Calculated properties

| Compound | Space group | experimental value | Theory | Cell volume per atom [Å^3/atom] |
|---|---|---|---|---|
| BaPd2InGe | #129 | - | r2SCAN+D3(BJ)-ATM | 22 |
| Pb4STeSe2 | P4/mmm | - | MACE-MPA-0 (machine-learned potential) | 31 |
| Mg5Ni | #123 | - | PET-MAD-S 1.6 (machine-learned potential) | 20 |
| MgIn2SeSTe2 | #1 | - | DFT (PBEsol) | 31 |
| ordered Li4OBr1.5Cl0.5 | #38 | - | vdW-DF3-opt2 | 14 |
| AgSbS2 | #62 | AgSbS2 (C2/c): volume 23.17 Å³/atom (diffraction) | DFT (PBEsol) | 23 |
| ordered BeGe0.5Si0.5P2 | #82 | - | MACE-MPA-0+D3(BJ) (machine-learned potential) | 17 |
| Sc2Te3 | #12 | Sc2Te3 (Fddd): volume 29.41 Å³/atom (298 K, diffraction) | HSE06 hybrid DFT | 30 |
| MgSn3PbSe5 | #8 | - | SevenNet-l3i5 (machine-learned potential) | 27 |
| ordered Ba0.5Sr0.5ZnSn | #164 | - | DFT (PBEsol) | 29 |
| Ca2GeS4 | #70 | - | r2SCAN meta-GGA | 25 |
| AcTlSe2 | R-3m | - | r2SCAN meta-GGA | 35 |